DFT results

At the PBEsol+U level, LaV2O6 (C2/m) (+3% biaxial strain in the (010) plane) shows a largest local spin magnetic moment μ_spin of 0.614 μB.

At the GGA-PBEsol level, MnGaAl3 (Imma) (spins ferromagnetic) shows a density of states within about 0.2 eV of the Fermi energy of 0.430 states/eV per atom, an electron spin polarization in an energy window around E_F of -2.52 % and a largest local spin magnetic moment μ_spin of 0.651 μB.

At the optPBE-vdW level, Pd₂PtAl₅ (I4/mmm, No. 139) (remark: without LO-TO splitting) shows a highest phonon wavenumber at q = 0 (without LO–TO splitting) of 339 1/cm.

According to rev-vdW-DF2, LaFI₂ (P6₃/mmc, No. 194) has a cell volume per atom of 31.0 Å³ per atom.

According to LDA, CS14 (R-3m) (at 1.5 GPa) has a CBM effective mass of 0.52 m_0.

At the HSE level, Ga₂CuAsS₂ (I-4m2, No. 119) shows a calculated E_g of 1.20 eV.

According to HSE, HfZr7C4O (R3m) has a formation energy from the elements of -1.16 eV atom⁻¹.

At the r²SCAN level, Fe₆VNb (P-6m2, No. 187) (remark: doubtful: it relaxed to a cell whose proportions differ from the given one's by over 8%; without LO-TO splitting) shows a highest phonon wavenumber at q = 0 (without LO–TO splitting) of 305 1/cm.

At the optB88-vdW level, Y₄Ba₃O₉ (R3, No. 146) (biaxial ε_∥ = +2%, (10-10) plane) shows a calculated E_g of 3.46 eV. As measured, unstrained Y4Ba3O9 (R3) has a band gap of 5.59 eV (powder, diffuse reflectance).

According to RPA@r2SCAN, Ca2NiO4 (I4/mmm) (spins ferromagnetic) has a formation energy from the elements of -2.16 eV atom⁻¹.

According to LDA, ordered LaCuAl₀.₅In₀.₅Ga₂ (Pmm2, No. 25) (biaxial ε_∥ = +1.5%, (100) plane) has a density of states within about 0.2 eV of the Fermi energy of 0.308 states/eV per atom.

At the HSE level, VBaF₆ (R-3m, No. 166) shows a largest local spin magnetic moment μ_spin of 0.954 μB.